DFT results

HSE06@PBE run on GaSe (C2/m, #12), isolated sheet, 3 layers finished: calculated band gap = 1.80 eV; vs experiment: GaSe (trilayer, P-6m2): band gap 2.3 eV (few layers, film, 3 layers, scanning tunnelling spectroscopy)
GGA-PBEsol run on Ge4Si3C (R3m, #160), neutral Ge monovacancy (site 4 of 4), 32-atom cell, from the pure elements finished: formation energy = 1.64 eV
PBE+D3(BJ) run on As2Se3 (R-3m, #166) finished: formation energy = -0.13 eV/atom; vs experiment: As2Se3 (P21/c): formation enthalpy -85.9 kJ/mol, or -0.178 eV per atom (at 298 K, by fluorine combustion calorimetry)
SevenNet-0 (machine-learned potential) run on Ca6SnGeO2 (Fm-3m, #225) finished: transverse speed of sound in a polycrystal = 3.034 km/s, elastic Debye temperature = 358.1 K
GGA-PBE run on Be2MnCo (Fm-3m, #225), Ru atom occupying a Co lattice site, 1 in 8 (remark: doubtful: it includes the strain energy of another functional's geometry) finished: substitution energy = 0.30 eV
GGA-PBE run on Pd4S(100) surface (P-421c, #114), 7.8 Å film finished: surface energy = 1.17 J/m2
GGA-PBEsol run on PdPtGeSi (P4mm, #99) finished: density of states within about 0.4 eV of the Fermi level = 0.209 states/eV per atom
HSE03 run on Mg3CdSSeTe2 (Pmm2) finished: calculated band gap = 2.20 eV
GGA-PBEsol run on TiSi (Cmmm, #65), neutral Ti monovacancy, under +0.8% of biaxial strain in the (010) plane, 32-atom cell, Si-rich finished: formation energy = 0.34 eV
WC run on Ta2Si (I4/mcm, #140) finished: density of states within about 0.4 eV of the Fermi level = 0.594 states/eV per atom
DFT-LDA run on 6H-SiC, neutral O interstitial, 48-atom cell, C-rich (remark: doubtful: it includes the strain energy of another functional's geometry) finished: formation energy = 0.34 eV
HSE06@PBE run on AlIn5N6(10-10) surface (P31m, #157), 5.3 Å film finished: electron affinity = 4.65 eV